Within derived from AMSET without the carriers' screening of phonons (r2SCAN's bands fitted to HSE06's, with spin-orbit coupling), and from the phonons' Boltzmann equation (r2SCAN+rVV10), BiCuTe2 (Pnma) is found to have a ZT_max (n-type, T = 600 K, κph scaled from 300 K) of 1.48.
Within r²SCAN, CaZnF4 (I41/a) is found to have a maximum directional lattice thermal conductivity at 300 K from the Boltzmann transport equation with r2SCAN of 2.34 W/(m K).
Within r²SCAN, LuAlO3 perovskite is found to have a magnetic moment per atom of 0.00 μB per atom.
Within r2SCAN+rVV10, In2Sb2C4N2H16Se7 (C2/c) is found to have a calculated band gap of 2.47 eV.
Ba3Ca2Si2N6(11-1) (C2/c) was studied in r²SCAN, where its ionization potential equals 1.94 eV.
La2Si3O9 (P63/m) was studied in r²SCAN, where its κph,a (300 K, r2SCAN BTE) equals 3.12 W/(m K), its phonon thermal conductivity along b at 300 K from r²SCAN Boltzmann transport calculations equals 3.12 W/(m K), its κL along c at 300 K (r2SCAN-BTE) equals 2.80 W/(m K), its mean free path above which phonons carry half of the heat at 300 K (Boltzmann transport, r²SCAN) equals 14.3 nm, its isotopically pure average lattice thermal conductivity at 300 K (r2SCAN, BTE) equals 3.03 W/(m K) and its fractional four-phonon contribution to the inverse lifetime of heat-carrying phonons at 300 K from Boltzmann transport theory at the r2SCAN level equals 14.9 %.
Ba2Ag2Sn (Immm) (spin-orbit: if heavy) was studied in Ziman's formula (on r2SCAN's electron-phonon coupling, with PBEsol's spin-orbit correction), where its r2SCAN phonon-limited temperature coefficient of resistivity α at 300 K with any correction for spin-orbit coupling equals 0.339 % per K.
Mg2MnWO6 (R3) was studied in r2SCAN+U with the gap of HSE06, with independent particles, where its imaginary refractive index k of the film at 248 nm equals 0.38 and its refractive index n of the film at 248 nm equals 2.41.
Within r2SCAN+U, orthorhombic GdCrO3(001) is found to have a surface energy γ of 1.76 J/m^2.
Within r2SCAN+rVV10, Cd4TeSe3 (P-43m) is found to have a maximum directional lattice thermal conductivity at 300 K from the Boltzmann transport equation with r2SCAN of 3.86 W/(m K).
Within r2SCAN, for the best-conducting or the mean polarisation, Sc3ReO (C2/m) (remark: above a zero of ε1 at 0.69 eV that is too damped to count) is found to have a lowest plasmon energy (best-conducting or mean polarization) of 8.14 eV.
As measured, Ca2PbO4 (Pbam) has an optical gap of 2.94 eV (from a Tauc plot, at an unstated temperature, by diffuse reflectance, on a powder). Within HSE06, Ca2PbO4 (Pbam) is found to have a calculated band gap of 2.75 eV.
SnGe4Te4Se (R3m) was studied in phonons at Γ and the response to a field (r2SCAN+rVV10), where its total (electronic + ionic) dielectric constant passed to AMSET equals 84.1 and its effective polar optical phonon energy equals 19 meV.
Sm3CuGeS7 (P63) was studied in r²SCAN, where its E_f equals -1.71 eV/atom.
Within r²SCAN, the (102) surface of Mo5Mn (P4/mmm) is found to have a surface energy γ of 2.98 J/m^2.
Within r2SCAN+U, Mg2Ni3O8 (C2/m) is found to have a B0 of 160 GPa.
Experimentally, BiMnO3 (C2/c) has a highest zone-centre phonon of 637 cm⁻¹ (at 300 K, by Raman spectroscopy, on a single crystal). BiMnO3 (Pnma) was studied in harmonic phonons (r2SCAN+U, with PBEsol+U's Born charges), where its lowest optical phonon frequency at Γ from r2SCAN+U (negative if imaginary) equals 59 cm⁻¹, its ω_max(Γ) (r2SCAN+U, no LO-TO splitting) equals 540 cm⁻¹, its lowest phonon frequency at cell-doubling wave vectors (r2SCAN+U, negative if imaginary) equals 33 cm⁻¹, its imaginary soft-mode frequency from r2SCAN with a Hubbard U correction (most negative value, 0 if none) equals 0 cm⁻¹, its phonon ω_max (r2SCAN+U) equals 596 cm⁻¹ and its centroid of the r2SCAN+U phonon DOS equals 283 cm⁻¹.
Within perturbation theory (r2SCAN), MgZnSe2 (P-4m2) is found to have an ε_inf specified in the AMSET settings of 5.2.
Within r²SCAN, Sr2Pt8P (Amm2) is found to have a cell volume per atom of 18.6 Å³/atom.
MgCdSe2 (Pna21) was studied in r2SCAN+rVV10, where its ρ_calc equals 4.50 g cm⁻³, its energy relative to competing phases equals 11 meV atom⁻¹ and its energy of cohesion equals 3.23 eV/atom.
Within the bands' velocities (r2SCAN, with PBEsol's spin-orbit correction), Mg3TaIr4 (P4/mmm) is found to have a Drude plasma frequency from r2SCAN, SOC-corrected where applicable of 4.69 eV.
Within r2SCAN+U, hexagonal SrMnO3(10-10) (P63/mmc) is found to have a surface energy γ of 1.10 J/m^2.
RbScO2 (P63/mmc) (gap: G0W0) was studied in the Bethe-Salpeter equation (on r2SCAN's bands), where its BSE binding energy of the lowest singlet exciton equals 0.762 eV, its energy of the first bright exciton relative to the lowest singlet exciton equals 45 meV, its energy of the first non-dark singlet exciton relative to the lowest singlet equals 45 meV, its total oscillator strength f_tot of the first bright exciton equals 1.44 per nm³, its oscillator strength of the first bright exciton along its strongest polarization direction equals 2.2 per nm³ and its energy of the lowest singlet exciton relative to the lowest triplet equals 173.4 meV.
SrIn2O4 (P21/c) (temperature: 300) was studied in Boltzmann equation in PET-MAD, on a structure that the potential relaxed and DFT didn't, where its mean lattice thermal conductivity κL at 300 K (BTE, machine learning potential) equals 1.44 W/(m K), its largest principal value of the lattice thermal conductivity tensor at 300 K (machine learning interatomic potential, phonon BTE) equals 1.57 W/(m K), its Boltzmann-transport lattice thermal conductivity κl along the poorest-conducting direction at 300 K from a machine-learned force field equals 1.31 W/(m K), its max-to-min anisotropy ratio of the phonon thermal conductivity at 300 K from BTE calculations with a machine-learned force field equals 1.20, its average isotopically pure lattice thermal conductivity at 300 K (BTE, machine-learning potential) equals 1.44 W/(m K) and its average phonon linewidth as a percentage of frequency at 300 K from a BTE calculation with a machine learning potential (MLP) equals 3.51 %.